Within optPBE-vdW, Ba4SbI5 in C2/m (remark: doubtful: it includes the strain energy of another functional's geometry) is found to have a ΔEf of -1.94 eV per atom.
Within r²SCAN, the (100) face of PuMn2Si2 in I4/mmm, #139 (thickness t = 7.6 Å) is found to have a D(E) averaged from about 0.2 eV below to about 0.2 eV above EF of 0.851 states/eV per atom, a near-EF spin polarization of 40.40 % and a max. atomic spin moment ms of 5.162 μB.
Within DFT-LDA, Ta4AlC3 MAX phase is found to have a D(E) averaged from about 0.4 eV below to about 0.4 eV above EF of 0.290 states/eV per atom.
Within HISS+SOC, the (110) surface of LaRhGe in I41md (7.6 Å film) is found to have a work function of 3.49 eV.
Within HSE, the (11-20) face of MoCo3Si5 in P3m1, #156 (thickness t = 5.7 Å) is found to have a theoretical band-gap energy of 0.00 eV.
Within MACE-MPA-0 (machine-learned potential), ZrTa2Si2 in P4/mbm, #127 (remark: without LO-TO splitting) is found to have a highest optical phonon frequency at Γ of 368 1/cm.
The (001) face of In2S2Se in C2/c, #15 (thickness t = 11.9 Å) was studied in TM, where its CBM depth below vacuum equals 5.03 eV.
Within GGA-PBEsol, a neutral Cu vacancy in CuZr2Sb3 in P-4m2 (24-atom cell) is found to have a D(E) averaged from about 0.4 eV below to about 0.4 eV above EF of 0.563 states/eV per atom.
Within r²SCAN, Ta2CrMo2Fe in C2/m (remark: doubtful) is found to have an average volume per atom of 15.4 Å^3/atom.
Within HSE, Zr2N2O in I4/mmm, #139 is found to have a theoretical band-gap energy of 2.70 eV.
Within HSE, S substituting for O (4-fold site) in Cu2ZnSiO4 in C2/m (1 in 16) is found to have a theoretical widest gap in the density of states around EF of 2.565 eV and a theoretical energy gap between occupied and unoccupied states of 2.565 eV.
In the lab, TaNO (P21/c) shows a band gap of 2.5 eV (approximate value). beta-TaNO in P21/c, #14 was studied in HSE, where its theoretical band-gap energy equals 3.13 eV.
Within rev-vdW-DF2, a neutral Ge-on-In antisite defect (GeIn) (site 6 of 6) in ZnIn6GeN8 in Pm, #6 (supercell size: 32 atoms, reference: pure elements) (remark: doubtful: it includes the strain energy of another functional's geometry) is found to have an energy of formation of -0.51 eV.
Within PBEsol+DMFT, Hf4ZrTiN4O6 in Cm is found to have a maximum long-time d-shell magnetic moment in the paramagnetic phase of 0.037 μB and a largest instantaneous d-electron local moment of 1.242 μB.
YZnRhGe2 in I-4m2 was studied in r²SCAN, where its ΔEf equals -0.71 eV per atom.
Within OFR2, Ta2Mo in C2/m, #12 is found to have a D(E) averaged from about 0.4 eV below to about 0.4 eV above EF of 0.867 states/eV per atom.
Substitutional Lu on the Sc site (LuSc) (next to 1 In, 12 Ni and 3 Sc) in Sc3Ni8In in P3m1, #156 (16.7% Lu-doped) was studied in r²SCAN, where its D(E) averaged from about 0.4 eV below to about 0.4 eV above EF equals 0.804 states/eV per atom.
Within r2SCAN+SOC, SrCuPtGe2 in I-4m2, #119 is found to have a ΔEf of -0.59 eV per atom.
Zr2Ti2Si3GeTe4 in Fmm2, #42 was studied in GGA-PBEsol, where its longitudinal acoustic velocity (polycrystalline average) equals 4.906 km/s, its transverse elastic wave velocity in the polycrystal equals 2.994 km/s and its Debye temperature from elastic constants equals 364.3 K.
Substitutional Mg on the Sc site (MgSc) in SrScSb in P4/nmm, #129 (1 in every 8 substituted) was studied in mBEEF (remark: doubtful: it includes the strain energy of another functional's geometry), where its energy of substitution equals 0.73 eV.
Within HSE06+D3(BJ), a neutral Se-on-Pt antisite defect (SePt) (site 3 of 4) in Pt2Se3Te in P3m1, #156 (supercell size: 36 atoms, reference: pure elements) (remark: doubtful: it includes the strain energy of another functional's geometry) is found to have an energy of formation of 1.83 eV.
In the lab, undoped ZnSnO3 (R-3) shows a band gap of 3.7 eV (powder, optical absorption). Substitutional Ta on the Sn site (TaSn) in ilmenite-type ZnSnO3 in R-3, #148 (7.14% Ta-doped) was studied in HSE, where its theoretical widest gap in the density of states around EF equals 3.338 eV and its theoretical energy gap between occupied and unoccupied states equals 0.000 eV.
Within r2SCAN+D4, the (11-20) surface of CdInPSe in R3m (8.4 Å film) is found to have a theoretical smallest valence-to-conduction band gap at the same k-point of 1.721 eV.
Within rVV10, Ta2NbWS8 in P-6m2 is found to have a D(E) averaged from about 0.4 eV below to about 0.4 eV above EF of 0.515 states/eV per atom.
Substitutional Pb on the Ta site (PbTa) in L12 TaRh3 (1 in every 8 substituted) was studied in r²SCAN, where its D(E) averaged from about 0.4 eV below to about 0.4 eV above EF equals 0.610 states/eV per atom.
Within HSE, the (110) face of NaLi2Sb in Fm-3m, #225 (thickness t = 12.0 Å) is found to have a theoretical smallest valence-to-conduction band gap at the same k-point of 1.216 eV.
A neutral Au-on-Rh antisite in RhAu2Bi4 in C2/m (28-atom cell) was studied in BLYP, where its D(E) averaged from about 0.4 eV below to about 0.4 eV above EF equals 0.474 states/eV per atom.
Within HSE, the (110) surface of Y2CuO4 in Cmce (12.3 Å film) is found to have a work function of 4.85 eV.
Within GGA-PBEsol, the (11-20) face of Cu2AsCl in P3m1, #156 (thickness t = 6.6 Å) is found to have a work function of 5.25 eV.
Within r²SCAN, the (010) surface of RhAsTe in P21/c (9.3 Å film) is found to have a surface energy γ of 1.04 J/m2.
Cd5S3Te2 in R3m, #160 was studied in HSE, where its length of lattice vector a equals 4.347 Å, its lattice parameter c equals 53.47 Å, its mass per unit volume equals 5.201 g cm⁻³, its avg. NN distance rNN equals 2.621 Å and its min. internuclear distance equals 2.537 Å.
The (11-20) face of InAuCuBi in P3m1, #156 (thickness t = 4.3 Å) was studied in r2SCAN+SOC (remark: doubtful), where its D(E) averaged from about 0.2 eV below to about 0.2 eV above EF equals 0.537 states/eV per atom.